DFT results

Task: estimate the DFT (PBEsol) result for Ge3Si3N8 in R3.
Answer: theoretical E_g^dir 3.393 eV

Q: What does GW (G0W0@LDA) give for c-boron phosphide?
A: The theoretical E_g^dir is 4.271 eV.
Experiment gives BP (F-43m) a smallest direct gap of 4.25 eV (film, photo- and electroreflectance).

Q: What does DFT (PBEsol) give for BaZrGe2O7 in Imma?
A: The theoretical E_g^dir is 2.232 eV.

Q: What does DFT (PBE) give for paraelectric lithium niobate?
A: The theoretical E_g^dir is 2.692 eV.
Experiment gives LiNbO3 (R3c) a smallest direct gap of 3.9 eV (single crystal, 298 K, direct transition).

Task: estimate the DFT (PBEsol) result for ordered Cs1.5Rb0.5PtCl6 in P-4m2, no. 115 ([001], [100] shear strain component = +2.25%).
Answer: theoretical E_g^dir 1.947 eV

Task: estimate the HSE03 result for Na3AsSe3 in P2_13, no. 198 (+2.4% biaxial strain in (001), no Poisson relaxation) (remark: doubtful: the k-points may have missed a band edge, or a crossing of bands).
Answer: theoretical E_g^dir 2.779 eV

Task: estimate the PBE+D3 result for Mg2CdZnO4 in Pm.
Answer: theoretical E_g^dir 1.196 eV

Task: estimate the WC result for corundum-type indium oxide ([1-100], [0001] shear strain component = +4.5%).
Answer: theoretical E_g^dir 1.113 eV
Experimentally, unstrained In2O3 (cubic, Ia-3) has a band gap of 2.8 eV.

Task: estimate the GW (G0W0@PBE) result for ordered Hf0.5Zr0.5O2 in P-4m2, no. 115.
Answer: theoretical E_g^dir 6.041 eV

Task: estimate the HSE06@PBE result for YGaIn2N4 in Pm, no. 6 (under uniaxial strain of +2% in the [001] direction, other dimensions fixed).
Answer: theoretical E_g^dir 1.509 eV

Q: What does r²SCAN0 give for RbCa2AsSe in I-4m2?
A: The theoretical E_g^dir is 2.288 eV.

Task: estimate the B3LYP result for ZnMg2S3 in P-3m1, no. 164.
Answer: theoretical E_g^dir 3.629 eV

Task: estimate the GW (G0W0@PBE) result for wurtzite magnesium telluride (Cmc2₁ starting structure).
Answer: theoretical E_g^dir 3.526 eV
In the lab, it shows a band gap of 3.49 eV (β, wurtzite, direct).

Task: estimate the HSE06@PBE result for hafnium oxide in P4_2/nmc, no. 137.
Answer: theoretical E_g^dir 6.531 eV
Experimentally, HfO2 (monoclinic, P21/c) has a smallest direct gap of 5.61 eV (powder, 300 K, diffuse reflectance).

Q: What does WC give for cubic potassium borohydride in F-43m, no. 216 (uniaxial strain ε = -2% along [110])?
A: The theoretical E_g^dir is 6.183 eV.

Task: estimate the r²SCAN+rVV10 result for h-BN in P63/mmc (+2% uniaxial strain along [0001]).
Answer: theoretical E_g^dir 4.247 eV
When BN (hexagonal (h-BN), P63/mmc) is measured, the smallest direct gap is 6.45 eV (film, doped, 300 K, photocurrent excitation spectroscopy).